Calculated properties

rSCAN predicts that WIrO5 (Amm2) has a ΔHf of -1.5 eV atom⁻¹.
PET-MAD-S 1.6+D3(BJ) (machine-learned potential) predicts that In2BeP2S (P-6m2) has a ΔHf of -0.2 eV atom⁻¹.
DFT-PBE predicts that ZrHfO4 (P-4m2) (at 6 GPa) (remark: doubtful) has a hole effective mass mh* harmonically averaged over directions of 1.671 mₑ.
PET-OMat-S+D3(BJ) (machine-learned potential) predicts that InScN2 (R-3m) (remark: without LO-TO splitting) has a highest-frequency Γ mode without LO–TO splitting of 567 cm⁻¹.
DFT-PBEsol predicts that Sn2Ba2Se3Te3 (P-6m2) has an average DOS within approximately ±0.2 eV of the Fermi level of 0.398 states/eV per atom.
DFT-PBE gives AlInO3 (Cm) (-0.75% uniaxial strain along [001]) an elastic strain energy of 0.324 meV/atom and a uniaxial stress σ (positive in tension) of -1.094 GPa.
DFT-PBEsol gives AlGa3O6 (Cm) (+0.8% biaxial strain in the (001) plane) a longest Ga–X distance (X = first-shell neighbor) of 2.101 Å and an ε⊥ (normal to the (001) plane) of -0.476 %.
optB88-vdW gives ZnMgO2 (R-3m) (-2.4% biaxial strain in the (0001) plane) an average volume per atom of 10 Å3/atom.
rev-vdW-DF2 predicts that Sn2SSe (Pmn21) (+2% biaxial strain in the (010) plane, other dimensions held) has an average nearest-neighbor distance of 2.713 Å, a shortest Sn–neighbor distance in the first coordination shell of 2.639 Å and a longest Sn–X distance (X = first-shell neighbor) of 2.818 Å.
DFT-PBE gives VNbTi2O8 (C2/m) (at 3 GPa) an average DOS within approximately ±0.4 eV of the Fermi level of 0.360 states/eV per atom, an electron spin polarization in an energy window around EF of 74.26 % and a maximum spin magnetic moment on a single atom of 1.536 μB.
PET-OMat-S (machine-learned potential) predicts that Al5In3P2Bi2Sb4 (Cm) has a ΔHf of -0.1 eV atom⁻¹.
DFT (r2SCAN) gives Fe2TaSc (Fm-3m) an average volume per atom of 14 Å3/atom.
PET-MAD-S 1.6 (machine-learned potential) predicts that ZnS (P63/mmc) has a ΔHf of -0.7 eV atom⁻¹. When ZnS (F-43m) is measured, the formation enthalpy is -205.98 kJ/mol (298 K, more stable of two crystalline forms).
DFT (r2SCAN) gives FeLi2Te2 (P-4m2) (-0.5% biaxial strain in the (001) plane) (remark: not the ground state) an average DOS within approximately ±0.2 eV of the Fermi level of 0.189 states/eV per atom, an electron spin polarization in an energy window around EF of -99.28 % and a maximum spin magnetic moment on a single atom of 3.475 μB.
vdW-DF2 gives TiPbBr6 (R3) a ΔHf of -1.6 eV atom⁻¹.
mBJ predicts that LiBS2 (R3m) has a computed minimum direct energy gap of 1.736 eV.
DFT-PBEsol predicts that ScInSe3 (I-4m2) (+3% biaxial strain in the (001) plane, other dimensions held) has an average nearest-neighbor distance of 2.644 Å, a shortest In–neighbor distance in the first coordination shell of 2.575 Å and a longest In–X distance (X = first-shell neighbor) of 2.575 Å.
DFT-PBEsol gives Ni3Cd3AlAs (Pmm2) (at 2.5 GPa) an average volume per atom of 15 Å3/atom.
DFT-PBE predicts that ZrGe2O6 (C222) (remark: doubtful) has an electron band mass of 0.95 mₑ.
WC predicts that α-LiAlO2 (R-3m) (+0.5% biaxial strain in the (0001) plane) has an average volume per atom of 8 Å3/atom. Experiment gives unstrained LiAlO2 (P41212) a volume of 10.43 Å³/atom (345 K, diffraction).
DFT-PBEsol predicts that MnCaN2 (P63/mmc) (spins ferromagnetic) (remark: doubtful: it includes the strain energy of another functional's geometry) has a ΔHf of -0.7 eV atom⁻¹.
DFT (LDA) predicts that orthorhombic V2O5 (Pmmn) (+1.5% biaxial strain in the (100) plane) (remark: doubtful: it relaxed to a cell whose proportions differ from the given one's by over 8%) has an average volume per atom of 12 Å3/atom. When unstrained V2O5 (Pmmn) is measured, the volume is 12.65 Å³/atom (diffraction).
DFT-PBE gives GaIn2BaNaP4 (P-42m) (-4.5% uniaxial strain along [001], other dimensions held) (remark: doubtful) an average DOS within approximately ±0.2 eV of the Fermi level of 0.041 states/eV per atom.
DFT-PBEsol predicts that Zn3CdS4 (P3m1) has an electron band mass of 0.16 mₑ.